DFT results

At the DFT-LDA level, Y₂GaVO₇ (Cm) (remark: doubtful) shows a harmonic mean of the directional hole effective masses of 3.425 m_e. At the DFT (PBE) level, AlPb₂TaO₆ (Pmm2) shows a harmonic mean of the directional hole effective masses of 0.507 m_e. According to DFT-LDA, α-cristobalite-like CO₂ (-1.2% biaxial strain parallel to (001)) has a harmonic mean of the directional hole effective masses of 1.396 m_e. At the PBEsol+D3(BJ) level, beta-quartz SiO₂ (remark: doubtful) shows a harmonic mean of the directional hole effective masses of 2.401 m_e. At the DFT (PBE) level, HfZrTi2O8 (C2/m) (+1% biaxial strain in the (100) plane, other dimensions held) shows a harmonic mean of the directional hole effective masses of 1.931 m_e. At the DFT (PBE) level, LaLuTa2O8 (C2) shows a harmonic mean of the directional hole effective masses of 1.984 m_e. At the optB88-vdW level, Pb₂ZrSnO₆ (Pmm2) (+1% (001) biaxial strain, out-of-plane dimension fixed) (remark: doubtful) shows a harmonic mean of the directional hole effective masses of 0.727 m_e. At the LAK level, Zn₂SSe (P3m1) shows a harmonic mean of the directional hole effective masses of 0.422 m_e. At the rev-vdW-DF2 level, Mo₂SSe₃ (Imm2) shows a harmonic mean of the directional hole effective masses of 0.940 m_e. At the r2SCAN meta-GGA level, LuIn₂AlO₆ (R3) (remark: doubtful) shows a harmonic mean of the directional hole effective masses of 2.774 m_e. According to r2SCAN meta-GGA, Mg₂STe (P4/mmm) (4 GPa) (remark: doubtful) has a harmonic mean of the directional hole effective masses of 0.392 m_e. At the r2SCAN meta-GGA level, a nanosheet of NbWReS₆ (biaxially strained in plane by +3.6%) shows a harmonic mean of the directional hole effective masses of 1.864 m_e, a strain-induced change in total energy of 38.90 meV atom⁻¹ and a mean in-plane 2D stress (positive = tensile) of 5.563 N/m. According to DFT (PBEsol), MnHfO₃ (R3c) (remark: not the ground state; doubtful) has a harmonic mean of the directional hole effective masses of 3.425 m_e. At the RPBE level, BaSrHf₂O₆ (P4/mmm) (uniaxially strained by -1% along [110]) shows a harmonic mean of the directional hole effective masses of 1.309 m_e, a strain-induced change in total energy of 1.161 meV atom⁻¹ and a σ (uniaxial, tension positive) of -2.322 GPa. At the DFT (PBEsol) level, Ba₂TiSnO₆ (P4/mmm) (16 GPa) (remark: doubtful) shows a harmonic mean of the directional hole effective masses of 1.043 m_e. At the DFT (PBE) level, SnSi₅ (Imm2) shows a harmonic mean of the directional hole effective masses of 0.180 m_e. Experiment gives HgCl (I4/mmm) a C11 of 18.9 GPa, a C12 of 17.2 GPa (calomel, single crystal, 293 K), a C13 of 15.6 GPa and a C33 of 80.4 GPa (calomel, single crystal, 293 K). At the r²SCAN+rVV10 level, HgCl (I4/mmm) shows a harmonic mean of the directional hole effective masses of 1.210 m_e, a C11 of 24.10 GPa, a C12 of 24.09 GPa, a C13 of 21.32 GPa and a C33 of 85.98 GPa. According to r²SCAN+rVV10, LaLuAl₂O₆ (I4̄2m) (uniaxially strained by -1% along [110]) has a harmonic mean of the directional hole effective masses of 1.106 m_e. According to DFT (PBE), Hf₃SnO₈ (Amm2) has a harmonic mean of the directional hole effective masses of 1.491 m_e. At the LAK level, Pb₃TeO₆ (Cmcm) (lattice fixed to that of Pb₃SeO₆) (remark: doubtful) shows a harmonic mean of the directional hole effective masses of 1.383 m_e. At the r2SCAN meta-GGA level, BaCaHf₂O₆ (P4/mmm) (remark: doubtful) shows a harmonic mean of the directional hole effective masses of 1.235 m_e. According to DFT (PBEsol), MgCdZn₆O₈ (Cm) (+0.5% biaxial strain parallel to (001)) has a harmonic mean of the directional hole effective masses of 0.457 m_e, a strain-induced change in total energy of 0.298 meV atom⁻¹ and a mean in-plane stress (negative in compression) of 0.818 GPa. At the GLLB-SC level, Cs₂HfS₃ (P2₁/m) (remark: doubtful) shows a harmonic mean of the directional hole effective masses of 1.008 m_e. At the DFT (PBE) level, In₂GaAlN₄ (Cm) shows a harmonic mean of the directional hole effective masses of 0.292 m_e. According to DFT (PBE), AlBN₂ (P3m1) (20 GPa) (remark: doubtful) has a harmonic mean of the directional hole effective masses of 1.013 m_e. At the DFT (PBEsol) level, CdZn5S6 (R3m) (+2% uniaxial strain along [0001]) shows a harmonic mean of the directional hole effective masses of 0.541 m_e, a strain-induced change in total energy of 2.727 meV atom⁻¹ and a σ (uniaxial, tension positive) of 2.287 GPa. At the GLLB-SC level, rutile SnO₂ (P4₂/mnm) shows a harmonic mean of the directional hole effective masses of 1.754 m_e. According to DFT (PBE), LaYAl₂O₆ (Fm3̄m) has a harmonic mean of the directional hole effective masses of 0.783 m_e. According to DFT (PBEsol), Zn₂GaAl₃O₈ (Cm) ([010] axis strained by +3%, remaining dimensions unchanged) (remark: doubtful) has a harmonic mean of the directional hole effective masses of 1.461 m_e. According to rVV10, Pb₃SeO₆ (Cmcm) (remark: doubtful) has a harmonic mean of the directional hole effective masses of 3.144 m_e. At the GFN1-xTB (tight binding) level, WMo₃S₈ (Imm2) (+0.8% biaxial strain parallel to (010)) (remark: doubtful: it relaxed to a cell whose proportions differ from the given one's by over 8%) shows a harmonic mean of the directional hole effective masses of 0.906 m_e, a strain-induced change in total energy of 1.389 meV atom⁻¹ and a mean in-plane stress (negative in compression) of 1.562 GPa. At the vdW-DF-cx level, MgGe₃Zn₂O₆ (P3m1) (lattice fixed to that of MgSn₃Zn₂O₆) (remark: doubtful) shows a harmonic mean of the directional hole effective masses of 1.742 m_e.